Computed values

When monoclinic Na2CoSnO4 (C2/m, monoclinic) is calculated with HSE06, the calculated largest gap near EF is 2.721 eV, the calculated highest occupied to lowest unoccupied eigenvalue gap is 2.721 eV and the largest local spin magnetic moment μ_spin is 2.641 μB.
When moissanite-6H (SiC) is calculated with HSE06@PBE, the calculated largest gap near EF is 2.933 eV and the calculated highest occupied to lowest unoccupied eigenvalue gap is 2.933 eV. In the lab, SiC (P63mc) shows a band gap of 3.0 eV (6H, 300 K, indirect).
We ran HSE06 on trigonal CaMg2As2 (P-3m1, trigonal) and found that its calculated largest gap near EF is 1.868 eV and its calculated highest occupied to lowest unoccupied eigenvalue gap is 1.868 eV.
When orthorhombic MgTa2O6 (Pmn21, orthorhombic) is calculated with HSE06@PBE, the calculated largest gap near EF is 5.055 eV and the calculated highest occupied to lowest unoccupied eigenvalue gap is 5.055 eV. As measured, MgTa2O6 (P42/mnm) has an optical gap of 4.28 eV (at an unstated temperature, from the absorption edge in transmission, on a single crystal).
We ran HSE06@PBE on rhombohedral Ge3Si3N8 (R3, rhombohedral) and found that its calculated largest gap near EF is 4.189 eV and its calculated highest occupied to lowest unoccupied eigenvalue gap is 4.189 eV.
When Kr_i (q = 0) in monoclinic GeSiN2O (Cm, monoclinic) (under -2.25% of biaxial strain in the (100) plane (on the ordered crystal's own axes), 30-atom cell) is calculated with LDA, the calculated largest gap near EF is 3.591 eV and the calculated highest occupied to lowest unoccupied eigenvalue gap is 3.591 eV.
We ran HSE06 on O_i (q = 0) in monoclinic NaMnO2 (P2/c, monoclinic) (32-atom cell) and found that its calculated largest gap near EF is 3.602 eV, its calculated highest occupied to lowest unoccupied eigenvalue gap is 3.602 eV, its total magnetization of the cell is 0.000 μB and its largest local spin magnetic moment μ_spin is 3.716 μB.
When Sb_Ti in trigonal TiSnS2Se2 (P3m1, trigonal) (1 in 4) is calculated with PBE+D3(BJ), the calculated largest gap near EF is 0.262 eV and the calculated highest occupied to lowest unoccupied eigenvalue gap is 0.000 eV.
When Mg_Sc in rhombohedral ScAlSb2 (R3m, rhombohedral) (1 in 7) is calculated with HSE06, the calculated largest gap near EF is 1.164 eV, the calculated highest occupied to lowest unoccupied eigenvalue gap is 0.153 eV and the largest local spin magnetic moment μ_spin is 0.053 μB.
When Ta substituting for Nb in R-Nb2O5 (C2/m) (1 in 8) is calculated with HSE06@PBE, the calculated largest gap near EF is 4.038 eV and the calculated highest occupied to lowest unoccupied eigenvalue gap is 4.038 eV. Measurements on undoped Nb2O5 (amorphous) find a band gap of 3.4 eV.
We ran r2SCAN on Sb substituting for Zn in HgZnTe2 (R3m) (1 in 7) and found that its calculated largest gap near EF is 0.486 eV and its calculated highest occupied to lowest unoccupied eigenvalue gap is 0.000 eV.
When Sn_i (q = 0) in trigonal SnPt2S3Se3 (P3m1, trigonal) (36-atom cell) is calculated with r2SCAN+D3(BJ), the calculated largest gap near EF is 0.291 eV and the calculated highest occupied to lowest unoccupied eigenvalue gap is 0.000 eV.
When cubic ZnTe (F-43m, cubic) is calculated with HSE06, the calculated largest gap near EF is 2.367 eV and the calculated highest occupied to lowest unoccupied eigenvalue gap is 2.367 eV. In experiments on it, the band gap is 2.25 eV (sphalerite, at Γ).
We ran HSEsol on As_S in hexagonal Al2SeS (P-6m2, hexagonal) (1 in 18) and found that its calculated largest gap near EF is 1.026 eV, its calculated highest occupied to lowest unoccupied eigenvalue gap is 0.415 eV, its total magnetization of the cell is 1 μB and its largest local spin magnetic moment μ_spin is 0.216 μB.
When monoclinic Ge5SiN8 (Pm, monoclinic) is calculated with LDA, the calculated largest gap near EF is 2.271 eV and the calculated highest occupied to lowest unoccupied eigenvalue gap is 2.271 eV.
When a neutral In-on-K antisite in KInBr2 (P-3m1) (36-atom cell) is calculated with HSE06, the calculated largest gap near EF is 3.240 eV and the calculated highest occupied to lowest unoccupied eigenvalue gap is 3.240 eV.
We ran PBEsol+U on tetragonal Ba3ZrHf2O9 (P4/mmm, tetragonal) and found that its calculated largest gap near EF is 3.214 eV and its calculated highest occupied to lowest unoccupied eigenvalue gap is 3.214 eV.
When Ge_B in orthorhombic Al3BN4 (Cmc21, orthorhombic) (1 in 8) is calculated with r2SCAN, the calculated largest gap near EF is 4.191 eV and the calculated highest occupied to lowest unoccupied eigenvalue gap is 0.000 eV.
When Cd_In (site 1 of 2) in trigonal InGaP2 (P3m1, trigonal) (25% Cd) is calculated with PBEsol+D3(BJ), the calculated largest gap near EF is 0.774 eV and the calculated highest occupied to lowest unoccupied eigenvalue gap is 0.000 eV. As measured, InGaP2 (phase not stated) has a band gap of 1.83 eV (p-type layer in tandem cell).
When Na2CdSiO4 (C2221) is calculated with r2SCAN, the calculated largest gap near EF is 3.005 eV and the calculated highest occupied to lowest unoccupied eigenvalue gap is 3.005 eV.
We ran vdW-DF-cx on a neutral Al vacancy (site 1 of 2) in GaAlAs2 (R3m) (32-atom cell) and found that its calculated largest gap near EF is 0.457 eV and its calculated highest occupied to lowest unoccupied eigenvalue gap is 0.000 eV.
We ran PBEsol on Ca_Y in monoclinic Y2Ge2O7 (C2/m, monoclinic) (1 in 6) and found that its calculated largest gap near EF is 3.933 eV and its calculated highest occupied to lowest unoccupied eigenvalue gap is 0.016 eV.
We ran PBEsol on Hg substituting for In in ScInGa2O6 (R3) (1 in 4) and found that its calculated largest gap near EF is 2.159 eV and its calculated highest occupied to lowest unoccupied eigenvalue gap is 0.000 eV.
We ran SCAN on As_Ge (site 2 of 2) in monoclinic GeSi3 (Cm, monoclinic) (25% As) and found that its calculated largest gap near EF is 0.367 eV and its calculated highest occupied to lowest unoccupied eigenvalue gap is 0.000 eV.